Within DFT (LDA), AuPS2 [Cm] (+0.8% uniaxial strain along [001]) is found to have a cell volume per atom of 19.8 Å^3/atom. lithium tetraselenophosphate [I$\bar{4}$2m] was studied in hybrid DFT (HSE06), where its cell volume per atom equals 23.0 Å^3/atom. Within hybrid DFT (HSE06), intermetallic MgTiPd$_{2}$ [Immm] is found to have a cell volume per atom of 15.6 Å^3/atom. YLu2F3Br6 [C2/m] was studied in optB88-vdW, where its cell volume per atom equals 27.6 Å^3/atom. HgZn3Se4 [P-43m] was studied in PET-OMAD-S (machine-learned potential), where its cell volume per atom equals 23.8 Å^3/atom. intermetallic TiPdNiGa [F$\bar{4}$3m] was studied in MACE-MPA-0 (machine-learned potential), where its cell volume per atom equals 14.1 Å^3/atom. magnesium cadmium sulfide (MgCd$_{5}$S$_{6}$) [Cm] (under biaxial strain of -1.2% in the (010) plane) was studied in DFT (r2SCAN), where its cell volume per atom equals 24.6 Å^3/atom. SrMg5N2Sb2 [I4/mmm] was studied in DFT (LDA), where its cell volume per atom equals 17.5 Å^3/atom. intermetallic AuIn$_{2}$ [R$\bar{3}$m] was studied in hybrid DFT (HSE06), where its cell volume per atom equals 24.1 Å^3/atom. When AuIn2 (Fm-3m) is measured, the volume is 22.91 Å³/atom (diffraction). SnGe$_{4}$C [I$\bar{4}$m2] (pressurized to 1 GPa) was studied in DFT-PBEsol, where its cell volume per atom equals 20.2 Å^3/atom. Within r2SCAN+rVV10, ThCr2Si2-type SrCo2Si2 [I4/mmm] is found to have a cell volume per atom of 16.3 Å^3/atom. calcium molybdenum oxide (Ca$_{3}$MoO$_{6}$) [C2/m] was studied in hybrid DFT (HSE06), where its cell volume per atom equals 13.1 Å^3/atom. Within DFT (r2SCAN), silica [Ibam] (under biaxial strain of -2.4% in the (010) plane) is found to have a cell volume per atom of 12.5 Å^3/atom. In experiments on unstrained SiO2 (P3121), the volume is 12.58 Å³/atom (diffraction). rhombohedral lanthanum ferrite [R$\bar{3}$c] ([0001] axis strained uniaxially by -2%) was studied in PET-OMat-S (machine-learned potential), where its cell volume per atom equals 12.4 Å^3/atom. When unstrained LaFeO3 (Pnma) is measured, the volume is 12.14 Å³/atom (275 K, diffraction). RbMg$_{4}$P$_{2}$As [P4/mmm] was studied in sX-LDA, where its cell volume per atom equals 23.5 Å^3/atom. Within DFT-PBEsol, intermetallic AgCuZnAl [F$\bar{4}$3m] is found to have a cell volume per atom of 14.1 Å^3/atom. CaCdOTe [P6$_{3}$mc] was studied in MACE-MPA-0+D3(BJ) (machine-learned potential), where its cell volume per atom equals 23.2 Å^3/atom. Within DFT-PBEsol, rubidium chromium hydride (Rb$_{2}$CrH$_{5}$) [P4/mmm] (remark: not the ground state) is found to have a cell volume per atom of 17.5 Å^3/atom. intermetallic NbAuAl$_{2}$ [P4/mmm] (under biaxial strain of +2% in the (100) plane) was studied in optB88-vdW, where its cell volume per atom equals 16.7 Å^3/atom. Within DFT-PBEsol, hafnium digermanide [Cmcm] (under biaxial strain of +0.75% in the (001) plane) is found to have a cell volume per atom of 17.6 Å^3/atom. Experiment gives unstrained HfGe2 (Cmcm) a volume of 18.03 Å³/atom (diffraction). Within DFT-PBEsol, Sb2O5 [Fdd2] is found to have a cell volume per atom of 14.4 Å^3/atom. Measurements on Sb2O5 (C2/c) find a volume of 11.37 Å³/atom (diffraction). TiNbO4 [I-4m2] was studied in SevenNet-0 (machine-learned potential), where its cell volume per atom equals 12.7 Å^3/atom. Within TM, Ta4NbMo2 [Cmmm] is found to have a cell volume per atom of 17.7 Å^3/atom. Within DFT (LDA), Sr$_{2}$Cu$_{2}$ZnO$_{2}$Se$_{2}$ [I4/mmm] is found to have a cell volume per atom of 15.8 Å^3/atom.